Simulation summary

[DFT-HSE06] TiPd₃ [I4/mmm]: volume = 14.8 Å3/atom; vs lab value: TiPd3 (Pm-3m): volume 13.94 Å³/atom (diffraction)
[DFT-PBEsol] beta-beryllia, +2% strain along the [110] axis, no transverse cell relaxation: frequency of the lowest Γ-point optical mode (negative values denote imaginary frequencies) = 186.2 cm^-1
[PET-OMat-S (machine-learned potential)] La2Rh [R-3m]: frequency of the lowest Γ-point optical mode (negative values denote imaginary frequencies) = 69.25 cm^-1
[DFT-PBEsol] ordered Hf₁.₅Zr₀.₅NbN₃ [P-6m2]: volume = 11.1 Å3/atom
[DFT-r2SCAN] MgSc₂O₄ [R3m] (remark: without LO-TO splitting): maximum zone-center phonon frequency (no LO-TO splitting) = 681 cm^-1
[BLYP] CuAgAl₂Br₈ [C2] (remark: doubtful): hole conductivity effective mass (directional harmonic mean) = 4.043 m₀
[DFT-r2SCAN] AgAsO₃ [C2/m] (remark: doubtful): hole conductivity effective mass (directional harmonic mean) = 1.016 m₀
[optB86b-vdW] ordered Cd₀.₅Zn₀.₅Sn₀.₅Ge₀.₅O₂ [Pm], +3% shear deformation between [010] and [001]: theoretical direct band gap = 0.731 eV